Calculated properties

RS-DDH gives rock-salt yttrium(III) nitride (-1.5% biaxial strain in the (111) plane, other dimensions held) a computed smallest direct gap of 1.162 eV. When unstrained YN (Fm-3m) is measured, the smallest direct gap is 1.45 eV (powder, optical absorption edge). HSE predicts that beta-cristobalite-type germanium(IV) oxide (I-42d) has a computed smallest direct gap of 5.935 eV. Experiment gives GeO2 (rutile, P42/mnm) a band gap of 4.68 eV (10 K, optical absorption). GGA-PBEsol predicts that TiMnO3 (R3c) has a computed smallest direct gap of 0.846 eV. WC gives YTlSe2 (R-3m) a computed smallest direct gap of 1.784 eV. PBEsol+D3(BJ) gives monoclinic C3BrN (P2_1/m) a computed smallest direct gap of 3.729 eV. MN12-SX gives Sc3In3WO12 (R3) (remark: doubtful: the run may have ended in a false, metastable or unconverged electronic or spin state) a computed smallest direct gap of 4.435 eV. HSE predicts that HfTi2Pd4Sb4 (Ama2) has a computed smallest direct gap of 0.980 eV. HSE gives cubic cesium tetrathioarsenate (I-43m) a computed smallest direct gap of 3.488 eV and a directionally averaged hole effective mass (harmonic mean) of 2.614 m0. HSE predicts that AgSc4AlSe8 (P-42m) (+2.4% uniaxial strain along [100]) has a computed smallest direct gap of 2.596 eV, a strain energy of 0.881 meV/atom and an axial stress under uniaxial loading (tensile positive) of 0.435 GPa. HSE06@PBE predicts that LaCN2Cl (P21/m) (-1.2% biaxial strain in the (001) plane) has a computed smallest direct gap of 5.627 eV. vdW-DF-cx predicts that AgCdHgBSe4 (I-4) (+3% uniaxial strain along [100]) (remark: doubtful: the gap is so narrow that the bands may be crossed or inverted) has a computed smallest direct gap of 0.048 eV. HSE06+D3 predicts that orthorhombic Ge2H6O2S (Cmcm) has a computed smallest direct gap of 4.352 eV and a directionally averaged hole effective mass (harmonic mean) of 1.564 m0. evGW0@r2SCAN gives hexagonal titanium(IV) oxide (P6_222) a computed smallest direct gap of 6.543 eV. Experiment gives TiO2 (anatase, I41/amd) a smallest direct gap of 3.5 eV. HSE06@PBE predicts that monoclinic ordered Ga0.375Al0.625As (Cm) (+2.25% uniaxial strain along [001], other dimensions held) has a computed smallest direct gap of 1.605 eV. SG4 predicts that tetragonal Sr2TeSe2 (I4/mmm) has a computed smallest direct gap of 1.482 eV. CAM-B3LYP gives tetragonal ordered K0.75Na0.25Cl2F (I4/mmm) a computed smallest direct gap of 7.221 eV. HSE predicts that rhombohedral ordered Hg0.25Zn0.75S0.5Se0.5 (R3m) (+1% biaxial strain in the (0001) plane) has a computed smallest direct gap of 1.173 eV, a strain energy of 1.472 meV/atom and an avg. in-plane stress (+ = tension) of 1.135 GPa. HSE gives tetragonal niobium(IV) oxide (I4_1/a) a computed smallest direct gap of 1.588 eV. B3PW91 gives cubic ordered CuI0.75Cl0.25 (P-43m) (-1.5% biaxial strain in the (001) plane, other dimensions held) (remark: doubtful: differences from other cells or methods may come from unequal k-meshes, smearings or other settings) a computed smallest direct gap of 2.581 eV. PBEsol+D3(BJ) gives tetragonal tellurium(IV) chloride (I4_1/amd) a computed smallest direct gap of 2.900 eV. PBE0 predicts that Pb3ZnS2Te2 (P3m1) has a computed smallest direct gap of 2.367 eV. GLLB-SC predicts that orthorhombic Ba3ZrTi2O9 (Pmm2) has a computed smallest direct gap of 4.532 eV. HSE06+D3(BJ) gives triclinic As4SeO7 (P-1) (on the lattice of P4SeO7) a computed smallest direct gap of 2.992 eV. HSE gives tetragonal AgHg2GaTe4 (I-42m) (-1.5% biaxial strain in the (001) plane) a computed smallest direct gap of 0.552 eV, a strain energy of 2.222 meV/atom and an avg. in-plane stress (+ = tension) of -0.710 GPa. HSE predicts that triclinic C10H14O4Ni (P-1) has a computed smallest direct gap of 3.934 eV. HSE predicts that monoclinic Ba3In2P4 (C2/c) has a computed smallest direct gap of 1.840 eV. HSE predicts that triclinic C10H14O4Pt (P-1) (-1% biaxial strain in the (001) plane) has a computed smallest direct gap of 3.594 eV. HSE gives rhombohedral RbLaO2 (R-3m) a computed smallest direct gap of 4.832 eV. GGA-PBEsol predicts that trigonal ordered Al0.5Ga0.5N (P3m1) has a computed smallest direct gap of 2.406 eV. HSE predicts that monoclinic BaSe6 (C2/c) has a computed smallest direct gap of 0.605 eV. TASK gives rhombohedral In4Al3P4As3 (R3m) a computed smallest direct gap of 1.955 eV. PBE0-1/3 gives rhombohedral ordered Hg0.8Zn0.2Se0.2Te0.8 (R3m) (+1% uniaxial strain along [0001]) a computed smallest direct gap of 1.018 eV.